| Compound | Symmetry | Case | Method | Remark | Result | experiment |
|---|---|---|---|---|---|---|
| yttrium monoaluminate | R3 | neutral Liᵢ center, supercell size: 40 atoms | GGA-PBE | - | greatest distance moved by any host atom 0.213 Å | - |
| (100)-oriented AgCu₂AuSn₂ surface | I4mm | 6.2 Å thick | PET-MAD-S 1.6 (machine-learned potential) | - | surface formation energy 0.86 J/m² | - |
| fcc iridium | - | - | GGA-PBE | - | a 3.873 Å | a = 3.839 Å (fcc, synthetic) |
| Ge5STe4 | Cm | (010) surface, 6.1 Å film | GGA-PBEsol | - | electron affinity 4.27 eV | - |
| SnPtS2Se2 | P3m1 | P substituting for Se (site 1 of 4), 1 in 12 | PBE+D3(BJ) | doubtful | net spin magnetization integrated over the cell 0.250 μ_B; largest local magnetic moment (spin contribution) 0.048 μ_B | - |
| Mg₂ZnO₃ | P2₁/m | - | HSE06@PBE | - | computed electronic band gap 5.26 eV | - |
| Co3NiSi8 | Cmmm | neutral Si vacancy (next to 2 Co and 2 Ni), 24-atom cell | GGA-PBEsol | - | average nearest-neighbor outward relaxation at the defect site 0.007 Å; greatest distance moved by any host atom 0.033 Å | - |
| C15 ZrV2 | Fd-3m | - | GGA-PBE | - | D(E) averaged from about 0.4 eV below to about 0.4 eV above E_F 1.849 states/eV per atom | - |
| orthorhombic platinum monosilicide | Pnma | - | GGA-PBEsol | - | a 5.573 Å; unit-cell parameter b 3.609 Å; unit cell dimension c 5.923 Å | a = 5.577, b = 3.587, c = 5.916 Å (diffraction, on the paper's own axes) |
| Bi₄Sb₄S₆Te₃Se₃ | Pm | - | PBE+D3(BJ) | - | ΔH_f -0.28 eV/atom | - |
| (0001)-oriented AuInSn surface | R3̄m | 15.3 Å thick | r²SCAN | - | surface formation energy 0.41 J/m² | - |
| ordered Mg₀.₅Zn₀.₅O | R3̄m | N_O center, site fraction 1/14 | GGA-PBE | - | net spin magnetization integrated over the cell 1 μ_B; largest local magnetic moment (spin contribution) 0.323 μ_B | - |
| (010)-oriented alpha-cesium fluorosulfinate surface | - | 12.6 Å thick | HSE06 | - | ionization potential (IP) 7.49 eV | - |
| InSb₃Se₃Te₃ | - | neutral Te_Se center (site 2 of 3) in a sheet, supercell size: 20 atoms | GGA-PBEsol | - | electron affinity 4.74 eV | - |
| Fe₂AlGaF₁₀ | C2/m | - | HSE06 | - | computed electronic band gap 3.94 eV | - |
| GaAlNP | Pmm2 | neutral P_N center, 32-atom supercell at -0.5% (001) epitaxial strain, {001} in tetragonal indexing | GGA-PBE | doubtful | D(E) averaged from about 0.4 eV below to about 0.4 eV above E_F 0.032 states/eV per atom | - |
| TaTiMo10 | I4/mmm | - | WC | - | computed electronic band gap 0.00 eV | - |
| 4H-stannic selenide | P6₃mc | -3% biaxial strain in the (0001) plane | PBE+D3(BJ) | - | a 3.724 Å; unit cell dimension c 12.33 Å | - |
| Ti | P6/mmm | - | GGA-PBE | - | D(E) averaged from about 0.2 eV below to about 0.2 eV above E_F 0.962 states/eV per atom; mean magnitude of the group velocity on the Fermi surface 2.328 10⁵ m/s | - |
| wurtzite cadmium monosulfide | - | neutral V_S center, supercell size: 36 atoms | r²SCAN | - | average nearest-neighbor outward relaxation at the defect site -0.279 Å; greatest distance moved by any host atom 0.630 Å | - |
| (112̄0)-oriented vanadium aluminium carbide MAX phase surface | P6₃/mmc | 7.2 Å thick | r²SCAN | doubtful: it includes the strain energy of another functional's geometry | surface formation energy 2.97 J/m² | - |
| Pt₃PdGe₂Si₂ | Pm | - | WC | - | D(E) averaged from about 0.4 eV below to about 0.4 eV above E_F 0.265 states/eV per atom | - |
| Ru4GeSi3 | R3 | Bi substituting for Si, 1 in 12 | GGA-PBEsol | - | substitutional energy 3.66 eV | - |
| (110)-oriented rock-salt stannous selenide surface | - | 18.9 Å thick | WC | doubtful | E_vac − E_F 4.21 eV | SnSe (Pnma): work function 3.9 eV |
| (010)-oriented TiMoCo₂Si₂ surface | Pmc2₁ | 13.8 Å thick | PET-OMat-S (machine-learned potential) | - | surface formation energy 2.66 J/m² | - |
| PdTeSe | P3m1 | (11-20) surface, 9.8 Å film | r2SCAN+rVV10 | - | D(E) averaged from about 0.2 eV below to about 0.2 eV above E_F 0.254 states/eV per atom | - |
| BaNaCuO₂ | C2/c | - | GGA-PBE | - | ΔH_f -1.54 eV/atom | - |
| SnSi5C6 | P3m1 | Ga substituting for Si (site 1 of 5), 1 in 15 | RPBE | doubtful | net spin magnetization integrated over the cell 0.169 μ_B; largest local magnetic moment (spin contribution) 0.041 μ_B | - |
| (010)-oriented ordered Zr₀.₅Ti₀.₅Si₂ surface | Amm2 | 7.2 Å thick | r²SCAN | doubtful: it includes the strain energy of another functional's geometry | surface formation energy 2.01 J/m² | - |
| (110)-oriented α-copper indium selenide surface | - | 4.1 Å thick | GGA-PBE | - | surface formation energy 0.31 J/m² | - |
| (110)-oriented strontium carbonate surface | Pnma | 11.2 Å thick | GGA-PBE | - | electron affinity 2.12 eV | - |
| Ta₃Sn | Pm3̄n | Zr_Ta center, site fraction 1/24 | GGA-PBE | - | substitutional energy -0.09 eV | - |